Calculated properties

r2SCAN+SOC run on Ba2Pt3PdGa4 (space group C222), neutral Pt-on-Ga antisite (site 2 of 3), 30-atom cell, from the pure elements (remark: doubtful: it includes the strain energy of another functional's geometry) finished: defect formation enthalpy ΔHf = 0.62 eV
DD-RSH-CAM run on MgBeZn2Te4 (space group P3m1), Sb substituting for Zn (site 1 of 2), 1 in 8 finished: theoretical largest spacing between adjacent energy levels near the Fermi level = 0.757 eV, theoretical energy of the lowest unoccupied state relative to the highest occupied state = 0.408 eV, total magnetization of the cell = 1 μ_B, max. atomic spin moment ms = 0.425 μ_B
TM run on Co3AgCu3 (space group P63mc), Mn substituting for Cu (site 1 of 3), 5.56% Mn finished: DOS near EF (about ±0.4 eV) = 0.614 states/eV per atom, electron spin polarization in an energy window around EF = -47.19 %, max. atomic spin moment ms = 3.335 μ_B
optB88-vdW run on Bi3Sb2Se (space group C2/m) finished: DOS near EF (about ±0.4 eV) = 0.505 states/eV per atom
DFT-PBEsol run on L21 AlPd2Ti(1 1 0) surface, 10.9 Å thick film finished: theoretical E_gap = 0.00 eV
TM run on Sr2Ta2O7 (space group Cmcm), K substituting for Sr (12-fold site), 1 in 8 finished: theoretical largest spacing between adjacent energy levels near the Fermi level = 3.127 eV, theoretical energy of the lowest unoccupied state relative to the highest occupied state = 0.000 eV; vs expt.: undoped Sr2Ta2O7 (Cmcm): band gap = 4.6 eV (powder)
BLYP run on Pt2Ta (space group Immm) finished: theoretical E_gap = 0.00 eV
PET-OMAD-S (machine-learned potential) run on Sc10Sb3Te3 (space group P-62m), Bi_Sc center (next to 3 Sb, 2 Sc and 3 Te), 1 out of 20 finished: substitutional energy = 1.95 eV
rMS-RPBEl run on Ag3Sc2Mg2 (space group R-3m) (remark: doubtful: it includes the strain energy of another functional's geometry) finished: formation energy per atom = -0.23 eV/atom
DFT-r2SCAN run on MnCs3I5 (space group I4/mcm) finished: unit-cell parameter a = 10.28 angstrom, c = 16.64 angstrom
HISS run on Ca3SiO (space group Imma), Hf_Ca center (10-fold site), 1 out of 18 finished: theoretical largest spacing between adjacent energy levels near the Fermi level = 0.421 eV, theoretical energy of the lowest unoccupied state relative to the highest occupied state = 0.000 eV; vs expt.: undoped Ca3SiO (Imma): band gap = 0.87 eV (powder, diffuse reflectance)
MACE-MPA-0 (machine-learned potential) run on NiEuSi2 (space group Cmcm), Hf_Eu center, 1 out of 8 (remark: not the ground state) finished: substitutional energy = 0.33 eV
DFT-PBEsol run on Co8WTa3 (space group P3m1), V_Co^{×} center (site 3 of 4), 36-site supercell (remark: doubtful) finished: total magnetization of the cell = 4.358 μ_B
DFT-HSE06 run on InGa4As4Sb (space group Imm2) finished: theoretical largest spacing between adjacent energy levels near the Fermi level = 0.605 eV, theoretical energy of the lowest unoccupied state relative to the highest occupied state = 0.605 eV
DFT-PBEsol run on GaIn3As3Sb (space group Pmm2), Si_As center (next to 2 Ga and 2 In), 1 out of 12 finished: theoretical energy of the lowest unoccupied state relative to the highest occupied state = 0.000 eV
rVV10 run on SbSeCl (space group P63mc) finished: V/N = 28.7 Å³/atom